Calculated properties

C16H22Br6F2As2Sn [P-1] by HSE06+D3(BJ) → calculated VBM–CBM gap 3.1 eV
BiN2F5 [Immm], on the lattice of SbN2F5 by G0W0+BSE → E$_b$^exc of the direct-exciton ground state 3.535 eV, E$_{opt}$ (first bright exciton) 4.485 eV, n(589 nm) with excitonic effects 1.438
Mo$_2$Ni [I4/mcm, tetragonal], +0.8% (001) biaxial strain by DFT (r2SCAN) → strain along the (001) plane normal -0.774 %
B$_2$Cu$_2$SSe$_3$ [Pc, monoclinic] by hybrid DFT (HSE06) → ρ 5.355 g/cm3, mean nearest-neighbour (NN) spacing 2.088 Å, a 6.026 Å, b-axis lattice constant 7.431 Å, cell length c 5.945 Å, angle between the a and c axes of the conventional cell 103.3 degrees
r-BN [R3m], +1.5% shear strain between [1-100] and [11-20] by hybrid DFT (HSE06) (remark: doubtful) → directional harmonic mean hole mass ⟨1/m$_h$*⟩⁻¹ 0.882 m_0
AlCo$_2$Si [Fm$\bar{3}$m, cubic], AFM, alternating (110) planes by hybrid DFT (HSE06) → mean atomic volume 11 A^3/atom
L10 PtFe [P4/mmm], +1.6% biaxial strain in the (001) plane, other dimensions held by r2SCAN+rVV10 (remark: not the ground state) → N(E) within ~0.4 eV of E$_F$ 0.875 states/eV per atom, maximum spin magnetic moment on a single atom 3.362 μB, strain-induced change in total energy 9.892 meV per atom, mean in-plane stress σ$_∥$ (positive = tensile) 6.989 GPa; vs experiment: PtFe (P4/mmm): ordered moment = 2.8 μB (for Fe, by neutron diffraction, on a bulk sample)
Ti3S4Te2 [P-3m1] by rev-vdW-DF2 → heat of formation -1.2 eV/atom
AlAs$_4$B$_2$In [I$\bar{4}$2m, tetragonal] by DFT (LDA) → average electron effective mass 0.23 m_0
Ba$_4$Ge$_3$O$_{10}$ [I4/mmm, tetragonal] by rigid-ion Morse (force field) → modulus of rigidity (Hill average) 60.25 GPa, aggregate Young's modulus Y (VRH) 158.9 GPa, C$_{11}$ 192.9 GPa, C$_{12}$ 118.0 GPa, C$_{13}$ 117.8 GPa, C$_{33}$ 223.0 GPa
As$_4$GeHg$_2$Si [Fmm2, orthorhombic] by PET-OMat-S (machine-learned potential) (remark: without LO-TO splitting) → ω$_{max}$(Γ) 334 1/cm
Pd$_5$SeY [P4/mmm, tetragonal], uniaxial ε_[001] = +3%, ε$_⊥$ = 0 by DFT (r2SCAN) (remark: doubtful: the k-mesh, or the interpolation on it, may be too coarse) → N(E) within ~0.2 eV of E$_F$ 0.498 states/eV per atom
CoIrMgSn [F$\bar{4}$3m, cubic] by MS-B86bl → mean atomic volume 15 A^3/atom
NiO$_4$Pt [P$\bar{3}$m1, trigonal] by hybrid DFT (HSE06) → calculated VBM–CBM gap 1.3 eV
S$_3$SeZr$_2$ [Fmm2, orthorhombic] by rVV10 → Debye temperature derived from elastic moduli 292.6 K
Ge$_7$Pb$_2$Sn$_3$ [Cm, monoclinic] by PET-OMAD-S (machine-learned potential) → incompressibility 47 GPa
Fe$_2$MnNi$_5$ [Pmmm, orthorhombic] by DFT (PBEsol) → N(E) within ~0.2 eV of E$_F$ 0.967 states/eV per atom, spin polarisation near the Fermi level -31.16 %, maximum spin magnetic moment on a single atom 2.877 μB
Fe3Cu [Pm-3m] by DFT (LDA) → N(E) within ~0.2 eV of E$_F$ 0.918 states/eV per atom, mean carrier speed at the Fermi energy 3.038 10⁵ m/s, spin polarisation near the Fermi level 11.21 %, maximum spin magnetic moment on a single atom 1.722 μB
MnN$_3$Sr$_3$ [P6$_3$/m, hexagonal], FM spin arrangement by DFT (r2SCAN) → calculated VBM–CBM gap 0.0 eV
Al6N5As [R3], +1% biaxial strain in the (0001) plane, other dimensions held by hybrid DFT (HSE06) → calculated VBM–CBM gap 3.1 eV
MnFeIr2Co2Pb2 [P-4m2], on the lattice of MnFeIr2Co2Ga2 by DFT (r2SCAN) → mean nearest-neighbour (NN) spacing 2.549 Å, avg. NN distance at the Pb site (8 neighbors) 2.556 Å
Pt2Ni3B2 [C2/m] by DFT (r2SCAN) → a 8.016 Å, b-axis lattice constant 3.022 Å, cell length c 6.556 Å, ρ 13.30 g/cm3, mean nearest-neighbour (NN) spacing 2.095 Å, angle between the a and c axes of the conventional cell 112.4 degrees
Rb$_2$S$_4$SeTe [P1, triclinic], uniaxial [001] strain of -1.2% by PET-OMat-S (machine-learned potential) → strain-induced change in total energy 0.147 meV per atom, uniaxial stress (+ tensile, − compressive) -0.123 GPa
Ir2RhCu21 [P2/m] by EV93 → N(E) within ~0.4 eV of E$_F$ 0.497 states/eV per atom
AsCNb$_3$ [Cmcm, orthorhombic] by DFT (PBEsol) → Debye temperature derived from elastic moduli 430.6 K
C2H4N4 [P21/c] by evGW0@PBEsol → calculated VBM–CBM gap 7.7 eV
Al$_4$Cr$_3$ [I4/mmm, tetragonal], biaxially strained by -2.4% in the (001) plane, cell otherwise fixed by PET-OMat-S (machine-learned potential) → strain-induced change in total energy 17.97 meV per atom, mean in-plane stress σ$_∥$ (positive = tensile) -9.368 GPa
Ta3CrW2C3 [P3m1], on the lattice of Ta3NbW2C3 by DFT (PBEsol) → C$_{33}$ 386.6 GPa, C$_{44}$ 106.2 GPa, Hill-averaged Poisson ratio 0.253, longitudinal wave velocity of the polycrystalline aggregate 5.290 km/s, transverse acoustic velocity v$_T$ in polycrystalline form 3.042 km/s, Debye temperature derived from elastic moduli 425.8 K
MgSiCo2 [Fm-3m] by RPA@r2SCAN → heat of formation -0.2 eV/atom
IrNi$_5$ [C2/m, monoclinic] by DFT (PBEsol) (remark: doubtful) → N(E) within ~0.2 eV of E$_F$ 1.566 states/eV per atom, spin polarisation near the Fermi level -42.26 %
CoCu$_3$Ti$_4$ [I4mm, tetragonal], +1.6% (001) biaxial strain by MGGAC → N(E) within ~0.2 eV of E$_F$ 0.805 states/eV per atom
C$_3$GaNb$_4$ [P6$_3$/mmc, hexagonal], -1.6% (0001) biaxial strain by DFT (PBEsol) → mean atomic volume 12 A^3/atom